Simulation summary

formula	space group	system	experiment	method	average volume per atom [Å^3/atom]
LiH	Fm-3m	-3% uniaxial strain along [110]	unstrained LiH (Fm-3m): volume = 8.45 Å³/atom (diffraction)	MACE-MPA-0 (machine-learned potential)	8
diamond-cubic Ge	Fd-3m, #227	-	volume = 22.64 Å³/atom (298 K, diffraction)	r2SCAN	23
TaAs	I4_1md, #109	-	-	rev-vdW-DF2	18
Pt3Zn3SnSb	Pmm2, #25	+1.5% biaxial strain in the (100) plane	-	PBE	18
Hg4Zn4S3Te5	P3m1	+3.6% uniaxial strain along [1-100]	-	Stillinger-Weber (force field)	27
Hf2Zr2NbN5	R3m	-3% biaxial strain in the (0001) plane	-	PBE	11
Cs4HgCdTe2	R-3m, #166	+2% biaxial strain in the (0001) plane	-	PET-OMAD-S (machine-learned potential)	44
GeBiSbS4	R3m	-	-	rVV10	25
WRuIr2	Pmm2	+1% uniaxial strain along [001]	-	PBEsol	14
LaNiHgSi	Cmmm	+1% biaxial strain in the (001) plane	-	PBE	21
CsAsI4	Cmmm, #65	-	-	PBEsol	48
Li3BiSe3	R3c	-	-	LAK	24
NbW	Cmme, #67	-	-	MACE-MPA-0 (machine-learned potential)	17
Sc3InAlN5	Cm, #8	-	-	PET-OMat-S (machine-learned potential)	11
InGaAl2O6	R3, #146	+2% uniaxial strain along [0001]	-	PBEsol	10
PbSnS2	P-1	-	-	LDA	24
YLuO3	P6_3/mmc, #194	-	-	PBE	15
SbVTe4	Pmn21	-2% biaxial strain in the (001) plane	-	PBE+D3(BJ)	26
W2S3Se	P-3m1, #164	P-3m1 order with 5% unlike pairs	-	PBE+D3(BJ)	18
NbMo3Se2Te6	Imm2	-	-	rVV10	26
In2PSb	Pmm2, #25	-	-	PET-OMAD-S (machine-learned potential)	30
ErYHgCd	F-43m	-	-	PET-OMat-S (machine-learned potential)	26
Hf4Ga3Al	Pmmm	-	-	PBEsol	18
ZrCl3	P63/mcm	-0.75% uniaxial strain along [1-100]	unstrained ZrCl3 (C2/m): volume = 40.84 Å³/atom (diffraction)	PBE+D3(BJ)	26
Sr5Fe2MoO10	I4/mmm, #139	-	-	PBE+U	15
SiGe	P-6m2, #187	-0.5% biaxial strain in the (10-10) plane	-	PBEsol	21
Cd2ZnS2Se	Imm2, #44	-1.6% biaxial strain in the (010) plane	-	PBE	25
BaMg2Al2	Cm	-	-	PET-OMat-S (machine-learned potential)	28
GeH4	Cmcm, #63	-	-	PBEsol	8
4H-SiC	P63mc	+1% uniaxial strain along [11-20]	unstrained SiC (R3m): volume = 10.35 Å³/atom (diffraction)	MACE-MPA-0 (machine-learned potential)	11
cubic PbHfO3	Pm-3m	-	PbHfO3 (Pbam): volume = 14.10 Å³/atom (100 K, diffraction)	WC	14
AuBr	P42/ncm	-	volume = 28.02 Å³/atom (diffraction)	LDA	25